Simulation summary

[GGA-PBEsol] Nb2NiAs (space group P21/m): theoretical bandgap = 0.00 eV
[HSE] orthorhombic Zn6Hg2S6TeSe (space group Imm2, no. 44): theoretical bandgap = 1.63 eV
[HSE] orthorhombic MgZn3Se2Te2 (space group Cmm2, no. 35): theoretical bandgap = 2.06 eV
[r²SCAN0] brannerite-type ZnV2O6, +1.5% (010) biaxial strain: theoretical bandgap = 4.69 eV; vs expt.: unstrained ZnV2O6 (C2/m): band gap = 2.09 eV (powder, diffuse reflectance)
[rMS-RPBEl] tetragonal V2MoGe2 (space group P4/mbm, no. 127): theoretical bandgap = 0.00 eV
[HSE] monoclinic Cs2CaZn2S4 (space group C2/m, no. 12): theoretical bandgap = 3.59 eV
[HSE] Pb4HgS3Se2 (space group I4/mmm): theoretical bandgap = 0.30 eV
[DFT-LDA] MnP-type NiSi (space group Pnma), +5.4% shear strain between [001] and [100]: theoretical bandgap = 0.00 eV; vs expt.: unstrained NiSi (Pnma): band gap = 0 eV (metallic, no gap)
[r²SCAN] LiNbO2 (space group P63/mmc), +3% uniaxial strain along [1-100]: theoretical bandgap = 1.53 eV
[DD-RSH-CAM] monoclinic Mg2TaN3 (space group C2/c, no. 15), ε_[010] = +1.5%, uniaxial: theoretical bandgap = 3.05 eV
[HSE] orthorhombic InB3AsPSb2 (space group I212121, no. 24): theoretical bandgap = 0.59 eV
[HSE] rhombohedral Pd2Se3 (space group R-3m, no. 166), pressure: 1 GPa: theoretical bandgap = 0.00 eV
[r²SCAN+SOC] Ir3Rh3Pt2Al8 (space group C2/m): theoretical bandgap = 0.00 eV
[r²SCAN] monoclinic Ga3Al2N2P3 (space group Cm, no. 8): theoretical bandgap = 0.45 eV
[SOGGA11-X] Rb2PbSn2Se4 (space group C2/m): theoretical bandgap = 2.45 eV
[rev-vdW-DF2] AsP3 (space group R3m), -2.25% biaxial strain in the (0001) plane (remark: doubtful: it relaxed to a cell whose proportions differ from the given one's by over 8%): theoretical bandgap = 0.00 eV
[MS0] Sr4TeSe3 (space group Imma): theoretical bandgap = 2.58 eV
[HSE] SrBiF5 (space group Immm): theoretical bandgap = 5.16 eV
[AK13] monoclinic Ag3InP2O8 (space group C2/m, no. 12): theoretical bandgap = 2.57 eV
[PBEsol+DMFT] orthorhombic HfZr2TiO8 (space group C222, no. 21), -3% (010) biaxial strain: theoretical bandgap = 4.88 eV
[TPSSh] MgSc2Se4 (space group P-42m): theoretical bandgap = 2.95 eV; vs expt.: MgSc2Se4 (Fd-3m): band gap = 2.3 eV (powder, optical absorption)
[DD-PBE0] Bi2OS2 (space group P4/nmm), -2.25% biaxial strain in the (001) plane, other dimensions held: theoretical bandgap = 1.17 eV; vs expt.: Bi2OS2 (P4/nmm): optical gap = 0.99 eV (from a Tauc plot that assumes a direct transition, at an unstated temperature, by diffuse reflectance, on a powder)
[HSE] monoclinic RhSnTe (space group P21/c, no. 14), pressure: 0.5 GPa: theoretical bandgap = 0.55 eV
[HSE] rhombohedral Au3Cu2 (space group R-3m, no. 166), in the Pd3Cu2 lattice: theoretical bandgap = 0.00 eV